Computed values

Task: estimate the DFT-PBEsol result for a (110) film of CdTe (about 9 Å thick, with Se for the outermost Te).
Answer: ionization potential 5.52 eV

Q: What does DFT (LDA) give for an Al1 B1 N1 Sb1(11-20) slab [No. 160] (6.8 Å film)?
A: The ionization potential is 4.53 eV.

Task: estimate the DFT-r2SCAN result for a sheet of TlI [Cmcm] (2 layers).
Answer: ionization potential 5.31 eV
Experimentally, TlI (Cmcm) has an ionisation energy of 5.6 eV (photoelectric emission).

Task: estimate the PBE0@PBE result for the (11-20) surface plane of Sr2NF (strontium nitride fluoride) [No. 166] (7.6 Å film).
Answer: ionization potential 3.47 eV

Q: What does r2SCAN+D4 give for a 2D slab of O6 Se1 Te1 [No. 5] (2 layers)?
A: The ionization potential is 9.55 eV.

Q: What does PBE+D3(BJ) give for the (100) surface of cristobalite-type BAsO4 [I-4] (4.6 Å film)?
A: The ionization potential is 6.40 eV.

Task: estimate the DFT (LDA) result for a 2D slab of Bi1 Sb1 Se1 Te2 [No. 12] (2 layers).
Answer: ionization potential 5.17 eV

Task: estimate the DFT-PBE result for a Cl6 K5 Rb1(010) slab [No. 12] (13.4 Å film).
Answer: ionization potential 5.83 eV

Q: What does DFT-r2SCAN give for the (010) surface of CdBiS2Br [C2/m] (8.0 Å film)?
A: The ionization potential is 6.39 eV.

Q: What does revPBE give for a Hg1 Se2 Zn1(11-20) slab [No. 156] (8.3 Å film)?
A: The ionization potential is 5.51 eV.

Task: estimate the optB86b-vdW result for an alpha-sodium metaaluminate(11-20) slab [No. 166] (4.3 Å film).
Answer: ionization potential 4.85 eV

Task: estimate the DFT-HSE06 result for the (001) surface plane of low cristobalite (silicon dioxide) (8.6 Å film).
Answer: ionization potential 9.15 eV
In the lab, SiO2 (amorphous) shows an ionisation energy of 9.4 eV.

Q: What does PBE0@PBE give for a WZ gallium(III) arsenide(10-10) slab (6.9 Å film)?
A: The ionization potential is 5.67 eV.
Experiment gives GaAs (F-43m) an ionisation energy of 5.4 eV (clean surface prepared in UHV, approximate).

Q: What does DFT-PBE give for a Ge2 Si3 Sn1(100) slab [No. 44] (4.1 Å film, hydrogen-capped)?
A: The ionization potential is 4.85 eV.

Task: estimate the r2SCAN+D4 result for a 2D slab of AlSe (aluminum monoselenide) [No. 12] (1 layer).
Answer: ionization potential 5.31 eV

Task: estimate the DFT-PBE result for a Cd1 Pb3 Te4(100) slab [No. 12] (14.6 Å film).
Answer: ionization potential 4.11 eV

Task: estimate the DFT-r2SCAN result for a laurionite-type HPbOBr(100) slab (3.6 Å film).
Answer: ionization potential 6.21 eV

Q: What does optB88-vdW give for a 2D slab of α-germanium monoselenide [No. 62] (3 layers)?
A: The ionization potential is 4.79 eV.
Measurements on GeSe (orthorhombic (GeS-type, Pnma)) find an ionisation energy of 5.47 eV (photoemission).

Q: What does SCAN give for the (110) surface plane of GaP (gallium(III) phosphide) (3.8 Å film)?
A: The ionization potential is 5.85 eV.
Experimentally, it has an ionisation energy of 5.98 eV (single crystal, (110) face, 1x1 surface).

Q: What does optB88-vdW give for a C1 N4 Si2(100) slab [No. 41] (8.3 Å film)?
A: The ionization potential is 6.66 eV.

Q: What does BLYP give for the (110) surface of C [Fd-3m] (7.5 Å film, hydrogen-capped)?
A: The ionization potential is 3.29 eV.

Q: What does DFT-r2SCAN give for a B1 rubidium chloride(001) slab (10.0 Å film)?
A: The ionization potential is 6.31 eV.

Task: estimate the HSE06@PBE result for an ilmenite-type LN(10-11) slab (4.3 Å film).
Answer: ionization potential 8.30 eV

Task: estimate the DFT-PBE result for the (001) surface plane of zabuyelite (lithium carbonate) [No. 15] (8.7 Å film).
Answer: ionization potential 6.01 eV

Q: What does DFT-PBE give for the (11-20) surface of YScInN3 [P3m1] (10.1 Å film)?
A: The ionization potential is 3.67 eV.

Q: What does DFT-PBEsol give for a sheet of Zr4SeS7?
A: The ionization potential is 6.32 eV.

Task: estimate the DFT-PBE result for a Ba1 F1 P1 Zn1(100) slab [No. 129] (6.3 Å film).
Answer: ionization potential 3.71 eV

Q: What does DFT-PBEsol give for the (110) surface of CsCl-type RbI [Pm-3m] (9.2 Å film)?
A: The ionization potential is 4.92 eV.
In the lab, RbI (Fm-3m) shows an ionisation energy of 7.3 eV (photoemission threshold).

Q: What does DFT-PBEsol give for a sheet of Bi2Se2Te?
A: The ionization potential is 6.00 eV.

Task: estimate the PBEsol+D3 result for a Cd2 Mg1 Se1 Te2(11-20) slab [No. 156] (6.7 Å film).
Answer: ionization potential 5.51 eV

Task: estimate the DFT-PBEsol result for a Pb1 Se2 Sn1(100) slab [No. 129] (4.3 Å film).
Answer: ionization potential 4.65 eV

Q: What does PW91 give for a 2D slab of Hf2 Pt2 S7 Se1 (remark: doubtful)?
A: The ionization potential is 6.12 eV.